formula, symmetry, case, functional, volume [Å³ per atom], observed
CaY3, P4/mmm, -, r²SCAN, 35.4, -
In3Ga2As4Sb, R3m, -, HSE06, 27.5, -
TaWN2, Cmc21, -, PET-OMat-S (machine-learned potential), 10.7, -
RbKAuAs, P21/m, -, MACE-MPA-0 (machine-learned potential), 32.4, -
MoCoRh5Ga, Pmmm, -, PBEsol, 13.3, -
MgPtIn, I4mm, -, WC, 18.0, -
NdHI2, P63/mmc, -, MACE-MPA-0+D3(BJ) (machine-learned potential), 27.7, -
Sc2MgO4, R3m, -, PBEsol, 12.0, -
MoV2C2, R-3m, -, AM05, 10.5, -
Ti3Rh, Cmcm, -, HSE06, 15.6, -
GaTe (gallium monotelluride), R-3m, -, r2SCAN+D3(BJ), 30.4, GaTe (C2/m): volume 29.94 Å³/atom (diffraction)
LiCuAl2Te4, I-4, -, PET-MAD-S 1.6 (machine-learned potential), 28.5, -
Ti3Mo2Ni, P4/mmm, -, r²SCAN, 15.0, -
C40 TaGe2, P6422, -, r²SCAN, 16.0, volume 15.79 Å³/atom (diffraction)
chalcopyrite magnesium germanium diphosphide, -, -, HISS+SOC, 21.7, -
Ru2O3 (diruthenium trioxide), C2/c, -, SevenNet-l3i5 (machine-learned potential), 10.5, -
Cu2Tl2Se3S, C2, under an applied pressure of 4 GPa, HSE06, 23.3, -
1T-titanium(IV) selenide, P-3m1, -, rVV10, 22.4, volume 21.80 Å³/atom (diffraction)
Tl2BaSn2Te4, C2/m, -3% uniaxial strain along [010], r2SCAN+rVV10, 35.4, -
Mo2Ag2Cu, I4mm, +1.6% strain applied along the [001] axis, vdW-DF-cx, 15.2, -
PbCd5Se6, R3, -, optPBE-vdW, 31.7, -
Mg4IrPdGe2, P-6m2, -, LDA, 17.0, -
ordered GaTe0.5Se0.5, R3m, -, SevenNet-l3i5+D3(BJ) (machine-learned potential), 27.7, -
MgY2F8, C2/m, +3% strain applied along the [010] axis, r2SCAN+D3(BJ)-ATM, 13.1, -